Calculated properties

With LDA, we obtain for ordered FeS0.5Se0.5 (space group #99) (remark: doubtful) a density of states within about 0.2 eV of the Fermi level of 0.613 states/eV per atom and a mean Fermi velocity of 2.877 10⁵ m/s.
With rVV10, we obtain for ordered PbGeSe1.5Te1.5 (space group #8) a lattice constant a of 19.64 Å, a lattice constant b of 4.207 Å, a lattice constant c of 7.390 Å, a density of 6.612 g/cm³, a mean distance to the nearest neighbour of 2.829 Å and a β of the conventional cell of 104.0 °.
With r2SCAN, we obtain for LiAgO (space group F-43m) a lowest optical phonon at the zone centre (negative if imaginary) of 101.3 cm⁻¹.
Calculations on ordered Rb3Ga0.5Al0.5O3 (space group #8) ((001) biaxial strain, ε = -1.2%) with PBE yield a volume of 20.5 Å³/atom.
With PBE+U, we obtain for F5InMn (space group #63) an energy of formation of -2.84 eV/atom.
In the lab, MoS2 (R3m) shows a = 3.16, c = 18.45 Å (molybdenite-3R) and a density of 5.0098 g/cm³ (3R, single crystal). Calculations on 3R-molybdenum disulphide (space group #160) with PBE+D3(BJ) yield a lattice constant a of 3.152 Å, a lattice constant c of 17.95 Å, a density of 5.163 g/cm³, a mean distance to the nearest neighbour of 2.399 Å, a shortest distance from S to its first shell of neighbours of 2.399 Å and a longest distance from S to its first shell of neighbours of 2.400 Å.
With PBEsol, we obtain for BaHf2O6Pb (space group #123) ((001) biaxial strain, ε = -1.5%) a strain normal to the (001) plane of 0.810 %.
Measurements on unstrained Te (P3121) find a volume of 33.94 Å³/atom (diffraction). With PET-OMAD-S (machine-learned potential), we obtain for trigonal tellurium (under uniaxial strain of +1.5% in the [1-100] direction) a volume of 31.9 Å³/atom.
Experiment gives unstrained SiC (4H, P63mc) a band gap of 3.26 eV (300 K). With GFN1-xTB (tight binding), we obtain for silicon carbide (space group #25) ((010) biaxial strain, ε = +2.4%) a calculated band gap of 0.00 eV.
Calculations on ordered Ta0.5Nb0.5N (space group #174) with PW91 (remark: doubtful) yield a density of states within about 0.4 eV of the Fermi level of 0.130 states/eV per atom.
Calculations on B2CLi2Y (space group #139) with PET-OMat-S (machine-learned potential) yield an elastic constant C44 of 26.03 GPa and a Poisson's ratio (Hill average) of 0.295.
With PBEsol, we obtain for ZrGe2N4 (space group R3m) (+1.5% uniaxial strain along [0001]) an energy relative to the unstrained cell of 1.446 meV/atom and a uniaxial stress, positive in tension of 2.970 GPa.
Calculations on ordered AlSb0.25P0.25As0.5 (space group #6) (+1.5% [001] uniaxial strain, lateral dimensions fixed) with PBEsol yield a lowest optical phonon at the zone centre (negative if imaginary) of 54.16 cm⁻¹.
With PBE, we obtain for CoCuLi4O4 (space group #10) a shortest distance from Co to its first shell of neighbours of 1.897 Å and a longest distance from Co to its first shell of neighbours of 1.897 Å.
Calculations on ordered Ge0.7Si0.3 (space group #160) with PBEsol yield an energy of formation of 0.01 eV/atom.
With PBE, we obtain for Hf5Sc (space group #189) an energy of formation of -0.01 eV/atom.
Calculations on AlAs2Ga2Sb (space group #156) ((10-10) biaxial strain, ε = +3%) with PBEsol yield a lattice constant c of 10.41 Å, a density of 4.709 g/cm³, a mean distance to the nearest neighbour of 2.515 Å, a shortest distance from As to its first shell of neighbours of 2.492 Å, a longest distance from As to its first shell of neighbours of 2.538 Å and a strain normal to the (10-10) plane of -1.824 %.
With MACE-MPA-0 (machine-learned potential), we obtain for ordered CuCd0.5Zn0.5O2 (space group #6) (remark: without LO-TO splitting) a top optical phonon of 508 cm-1.
Calculations on AgBr4Sb (space group #156) with PBE+D3(BJ) yield a volume of 31.1 Å³/atom.
When unstrained BN (cubic (zincblende), F-43m) is measured, the band gap is 6.0 eV (indirect). Calculations on zinc-blende boron nitride (under uniaxial strain of +1.2% in the [110] direction) with GW (G₀W₀@PBE) yield a calculated band gap of 5.91 eV.
Experimentally, Ge3N4 (P63/m) has a = 8.028, c = 3.077 Å (β). Experimentally, Ge3N4 (hexagonal) has a density of 5.25 g/cm³ (powder, 298 K). Calculations on beta-germanium nitride with PBEsol yield a lattice constant a of 8.057 Å, a lattice constant c of 3.085 Å, a density of 5.246 g/cm³, a mean distance to the nearest neighbour of 1.837 Å and a shortest distance from Ge to another atom of 1.835 Å.
With rSCAN, we obtain for a sheet of BiSc3Se3Te3 an energy of formation of -1.29 eV/atom.
Calculations on Pb2RuSnO6 (space group P4/mmm) with PW91 yield a net moment of 0.13 μB/atom.
With PBE, we obtain for ordered Ta0.5Nb0.5C (space group #187) (+2.4% equibiaxial strain in (11-20), other strain components zero) a mean distance to the nearest neighbour of 2.306 Å, a shortest distance from C to its first shell of neighbours of 2.303 Å and a longest distance from C to its first shell of neighbours of 2.330 Å.